Computed values

| crystal | space group | system | experiment | functional | remark | result |
|---|---|---|---|---|---|---|
| CsMnI3 | P63/mmc | +2% biaxial strain in the (0001) plane | - | DFT-PBEsol | - | magnetic moment per atom 0.00 μB per atom |
| zinc-blende GeC | - | (001)-plane biaxial strain: +1% | - | GFN1-xTB (tight binding) | - | ΔE vs. the undeformed cell 2.203 meV/atom; average in-plane normal stress (+ tensile, − compressive) 2.806 GPa |
| monoclinic TaNb2AsO10 | Pm | -2% strain applied along the [010] axis | - | DFT (r2SCAN) | - | longest center-to-vertex distance in the As coordination polyhedron 1.942 angstrom; average strain perpendicular to the loading direction 0.589 % |
| cubic La3YAl4O12 | Im-3m | under 3 GPa | - | DFT-PBEsol | - | unit cell dimension a 7.461 angstrom; crystal density 6.440 g/cm³; average nearest-neighbor distance ⟨dNN⟩ 2.019 angstrom; minimum first-shell coordination distance d_min of O 1.866 angstrom; longest center-to-vertex distance in the O coordination polyhedron 1.866 angstrom; dilatation ΔV/V -1.376 % |
| cubic MgGa3 | Pm-3m | - | - | SCAN | - | average volume per atom 17.4 Å³ per atom |
| orthorhombic HfTa2NbO8 | Imm2 | -2% strain applied along the [010] axis | - | DFT-PBEsol | - | average volume per atom 11.7 Å³ per atom |
| BeSeO4 | I-4 | - | - | MACE-MPA-0 (machine-learned potential) | - | average volume per atom 13.6 Å³ per atom |
| SiGe | P3m1 | - | - | DFT (r2SCAN) | - | calculated minimum vertical band gap 0.967 eV |
| NbMo3N4 | C2/m | +1% biaxial strain in the (010) plane | - | PET-MAD-S 1.6 (machine-learned potential) | - | ΔE vs. the undeformed cell 3.534 meV/atom; average in-plane normal stress (+ tensile, − compressive) 5.496 GPa |
| Zr3Al3C5 | P63/mmc | +3% uniaxial strain along [0001], other dimensions held | - | DFT-PBEsol | - | average nearest-neighbor distance ⟨dNN⟩ 2.153 angstrom; minimum first-shell coordination distance d_min of Zr 2.307 angstrom; longest center-to-vertex distance in the Zr coordination polyhedron 2.493 angstrom |
| trigonal Ge2SiC | P3m1 | under 0.5 GPa | - | GFN1-xTB (tight binding) | - | average volume per atom 17.9 Å³ per atom |
| Au3Cu | Pm-3m | - | volume 17.07 Å³/atom (diffraction) | EAM (force field) | - | average volume per atom 15.7 Å³ per atom |
| Mg6SSe4Te | P3m1 | - | - | PET-OMat-S (machine-learned potential) | - | elastic constant C44 12.64 GPa; Hill-averaged Poisson ratio 0.342; aggregate compressional wave velocity VP 4.502 km/s; polycrystalline transverse sound velocity 2.205 km/s; θD from the mean sound velocity 244.4 K |
| rutile MgF2 | P42/mnm | on the lattice of CoF2 | unstrained MgF2 (P42/mnm): band gap 12.4 eV (reflectance) | hybrid DFT (HSE06) | - | calculated electronic band gap 9.08 eV |
| ZnO | - | sheet, strained +3% along both in-plane axes | - | PBE+D4+U | - | calculated electronic band gap 1.25 eV |
| CaZn3O4 | R3m | -3.6% uniaxial strain along [11-20] | - | DFT-PBEsol | - | CBM effective mass 0.25 m_0 |
| R8 Si | R-3 | under 5 GPa | Si (Fd-3m) at ambient pressure: volume 20.02 Å³/atom (298 K, diffraction) | PET-OMAD-S (machine-learned potential) | - | average volume per atom 16.7 Å³ per atom |
| hexagonal BaS | P63/mmc | +2.4% axial strain along [1-100] at fixed cross-section | - | DFT-PBE | - | lowest optical-branch frequency at the BZ center (negative for an imaginary mode) 41.23 1/cm |
| trigonal WSeTe | P-3m1 | (0001)-plane biaxial strain: +1% | - | rev-vdW-DF2 | - | ΔE vs. the undeformed cell 2.520 meV/atom; average in-plane normal stress (+ tensile, − compressive) 1.780 GPa |
| rhombohedral Cs2O | R-3m | (0001)-plane biaxial strain: -2% | - | DFT-PBE | - | ΔE vs. the undeformed cell 2.793 meV/atom; average in-plane normal stress (+ tensile, − compressive) -0.536 GPa |
| tetragonal KLiTe | P4/nmm | (001)-plane biaxial strain: +3% | unstrained KLiTe (P4/nmm): volume 30.12 Å³/atom (diffraction) | PET-OMAD-S (machine-learned potential) | - | average volume per atom 30.0 Å³ per atom |
| cubic PbSrTi2O6 | Fm-3m | - | - | revPBE | doubtful: it includes the strain energy of another functional's geometry | E_f -2.50 eV/atom |
| rhombohedral ordered RuGe0.25Si0.75 | R3 | (11-20)-plane biaxial strain: +2.4% | - | PET-MAD-S 1.6+D3(BJ) (machine-learned potential) | - | lowest optical-branch frequency at the BZ center (negative for an imaginary mode) 122.6 1/cm |
| hexagonal TiNbCo6 | P-6m2 | +2.25% shear deformation between [0001] and [1-100] | - | revTPSS | - | magnetic moment per atom 0.00 μB per atom |